Simulation summary

Within r²SCAN, In2 Pb1 Pt2 [No. 194] is found to have a volume of 22.1 Å^3/atom.
Ce4 H7 N7 [No. 8] was studied in GGA-PBEsol, where its volume equals 10.7 Å^3/atom.
Within GGA-PBE, Ag2 La1 Si2 [No. 139] is found to have a volume of 19.9 Å^3/atom. Measurements on it find a volume of 19.63 Å³/atom (diffraction).
Pb5 Sn2 Te8 [No. 164] was studied in r²SCAN, where its volume equals 34.0 Å^3/atom.
Within r²SCAN, Y2Si3O3N4 melilite is found to have a volume of 11.8 Å^3/atom.
Within r2SCAN+rVV10, Hf1 Sc2 Te5 [No. 12] is found to have a volume of 30.8 Å^3/atom.
bowieite (dirhodium trisulfide) was studied in r²SCAN, where its volume equals 15.8 Å^3/atom. Measurements on it find a volume of 15.54 Å³/atom (diffraction).
Within r2SCAN+rVV10, Ba2Ru3ZnP4 [P4/nmm] is found to have a volume of 20.0 Å^3/atom.
Within r²SCAN, PbTiO3 [Fd-3m] is found to have a volume of 13.5 Å^3/atom. In experiments on PbTiO3 (P4mm), the volume is 12.67 Å³/atom (158 K, diffraction).
Within r²SCAN, Ir3 Y1 [No. 166] is found to have a volume of 17.5 Å^3/atom.
Cs1 Ge2 Pt2 [No. 139] was studied in r²SCAN, where its volume equals 25.2 Å^3/atom.
Within r2SCAN+U, cubic perovskite strontium ferrate(IV) is found to have a volume of 11.4 Å^3/atom.
As2 Cu2 Te2 Zr3 [No. 166] was studied in GGA-PBEsol, where its volume equals 20.2 Å^3/atom.
Within r²SCAN, Cs2 O6 Ta1 V1 [No. 4] is found to have a volume of 19.2 Å^3/atom.
Pd1 Pt1 Sb2 [No. 164] was studied in GGA-PBEsol, where its volume equals 20.4 Å^3/atom.
Within r2SCAN+rVV10, MgI [P-3m1] is found to have a volume of 36.6 Å^3/atom.